| Formula | Symmetry | Case | Theory | Computed VBM–CBM gap [eV] | observed |
|---|---|---|---|---|---|
| calcium iron silver oxide (Ca2FeAgO6) | R-3 | - | r2SCAN | 0.00 | - |
| TaMoCo4 | F-43m | on the lattice of HfMoCo4 | HSE06 | 0.00 | - |
| B2NP | P-4m2 | +2% uniaxial strain along [001] | LDA (VWN) | 0.55 | - |
| AuGaSeS | C2 | - | PBEsol | 1.56 | - |
| LuNbO4 (lutetium orthoniobate) | Cmc2_1 | - | HSE06 | 4.51 | - |
| LiTaF6 (lithium hexafluorotantalate) | C2/m | same cell size and shape as LiVF6 | DD-PBE0+SOC | 11.72 | - |
| CdMg3ZnS2Te3 | Cm | biaxially strained by -2.4% in the (001) plane | TASK | 2.65 | - |
| SrNbNO2 | I4cm | - | HSE06 | 2.79 | SrNbNO2 (alloy, I4/mcm): band gap = 1.9 eV (optical absorption edge) |
| sodium ruthenium fluoride (NaRuF6) | R-3 | biaxially strained by +1% in the (0001) plane | r2SCAN | 2.08 | - |
| barium copper nickel germanide (Ba2CuNiGe6) | Amm2 | pressurized to 2 GPa | HSE06 | 0.00 | - |
| half-Heusler TiPtGe | - | biaxially strained by -1.5% in the (110) plane | HSE06 | 1.57 | - |
| PNO | Cc | biaxially strained by +1% in the (001) plane | DSH | 8.58 | - |
| Ge3Si5 | I-42m | - | HISS | 1.29 | - |
| NiAs-type magnesium selenide | - | - | MS0 | 3.16 | MgSe (zinc blende, F-43m): band gap = 4.05 eV (300 K) |
| V-Ta compound VTa2 | I4/mmm | - | vdW-DF3-opt1 | 0.00 | - |
| CsScGeBr6 | P312 | sheared by +4.5% between the [11-20] and [0001] axes | HSE06 | 3.90 | - |
| TlGa4AlSb6 | P3m1 | - | HSE06 | 0.00 | - |
| indium aluminum nitride (In2AlN3) | I-4m2 | biaxially strained by +0.75% in the (001) plane | HSE06 | 1.54 | - |
| MgCdO2 | I-42d | - | HSE06 | 2.67 | - |
| ScRhPt2 | P4/mmm | - | HSE06 | 0.00 | - |
| AsF3 | Pna21 | at 1.5 GPa | r2SCAN+rVV10 | 5.61 | - |
| Zr-Zn compound Zr5Zn | P-62m | sheared by +1.5% between the [1-100] and [11-20] axes | HSE06 | 0.00 | - |
| zirconium carbide (Zr3C) | Immm | - | HSE06 | 0.00 | - |
| r-BN | R3m | +0.75% biaxial strain in the (0001) plane | HSE06 | 5.35 | unstrained BN (3-layer polytype, R3m): optical gap = 5.95 eV (8 K, micro-photoluminescence) |
| tantalum niobium arsenide (Ta3NbAs4) | C2 | - | HSE06 | 0.00 | - |
| LaIBr2 | Cmc2_1 | uniaxial [100] strain of +2%, laterally clamped | HSE06+D3(BJ) | 3.53 | - |
| zirconium tantalum aluminum carbide (ZrTaAlC) | P6_3mc | same cell size and shape as TiTaAlC | LDA | 0.00 | - |
| CuBC4N4 (copper(I) tetracyanoborate) | P-43m | biaxially strained by -1.6% in the (001) plane | PBEsol | 3.30 | - |
| SrO2 (strontium dioxide) | C2/c | pressurized to 10 GPa | HSE06 | 4.53 | - |
| nickel gallium oxide (NiGaO3) | P6_3/mmc | biaxially strained by +1% in the (11-20) plane | LDA | 0.00 | - |
| Ti-Au-Zn compound TiAu2Zn | Fm-3m | - | r2SCAN-L | 0.00 | - |
| cesium zinc thallium fluoride (CsZnTlF4) | I4mm | uniaxial [001] strain of +3%, laterally clamped | r2SCAN+SOC | 4.42 | - |